Within DFT (r2SCAN), fcc Co is found to have an atomic volume of 10.9 Å3/atom. Measurements on it find a volume of 11.17 Å³/atom (diffraction).

monoclinic Cr7MoN8 (space group Cm, No. 8) (+0.75% biaxial strain in the (001) plane) was studied in MACE-MPA-0 (machine-learned potential), where its atomic volume equals 8.6 Å3/atom.

Ga3AlP2As2 (space group Fmm2) was studied in PET-OMat-S (machine-learned potential), where its atomic volume equals 22.2 Å3/atom.

Within rVV10, monoclinic SnSSe (space group Cm, No. 8) is found to have an atomic volume of 25.3 Å3/atom.

Within DFT-PBEsol, orthorhombic FePtNi2 (space group Pmma, No. 51) is found to have an atomic volume of 12.0 Å3/atom.

Zr2TiO6 (space group Immm) was studied in rigid-ion Morse (force field), where its atomic volume equals 10.7 Å3/atom.

hexagonal TiMoCo6 (space group P-6m2, No. 187) was studied in DFT (r2SCAN), where its atomic volume equals 11.1 Å3/atom.

Within MACE-MPA-0+D3(BJ) (machine-learned potential), monoclinic ordered In0.875Al0.125N (space group Cm, No. 8) is found to have an atomic volume of 15.0 Å3/atom.

wurtzite InAs (space group P63mc, No. 186) was studied in DFT (LDA), where its atomic volume equals 27.2 Å3/atom. Experiment gives InAs (F-43m) a volume of 27.79 Å³/atom (diffraction).

Within PBE+U, rhombohedral Ca3FeCoO6 (space group R-3c, No. 167) is found to have an atomic volume of 12.1 Å3/atom.

Within SevenNet-0 (machine-learned potential), trigonal ScIn4GaN6 (space group P3m1, No. 156) is found to have an atomic volume of 15.1 Å3/atom.

Within PET-MAD-S 1.6 (machine-learned potential), hexagonal CdBi5 (space group P-62m, No. 189) (at 6 GPa) is found to have an atomic volume of 27.8 Å3/atom.